How well do first-principles methods describe quadruple perovskite EuCu3Fe4O12?

Band gap
- calculated, HSE06: 2.00 eV
- calculated, r²SCAN+U: 0.12 eV
- calculated, r2SCAN: 0.00 eV
- expt.: 0.12 eV (A-site ordered quadruple perovskite, low-temperature antiferromagnetic insulator, ceramic, infrared reflectivity)

Volume
- calculated, r²SCAN+U: 10.08 Å³/atom
- calculated, r2SCAN: 9.71 Å³/atom
- expt.: 9.87 Å³/atom (300 K, diffraction)
- expt.: 10.02 Å³/atom (100 K, diffraction)